At the hybrid DFT (HSE06) level, Au2MnGeSe4 (space group I-42m) shows a mean atomic volume of 25.4 Å^3/atom.
At the CHGNet 0.3.0 (machine-learned potential) level, In3AlP3As (space group No. 38) ((010) in-plane biaxial strain of +1.2%) shows a mean atomic volume of 25.7 Å^3/atom.
At the PET-OMat-S+D3(BJ) (machine-learned potential) level, ZrS2 (space group No. 186) shows a mean atomic volume of 22.1 Å^3/atom.
At the MS-B86bl level, SnO2 (space group No. 62) shows a mean atomic volume of 12.0 Å^3/atom. When SnO2 (P42/mnm) is measured, the volume is 11.91 Å³/atom (diffraction).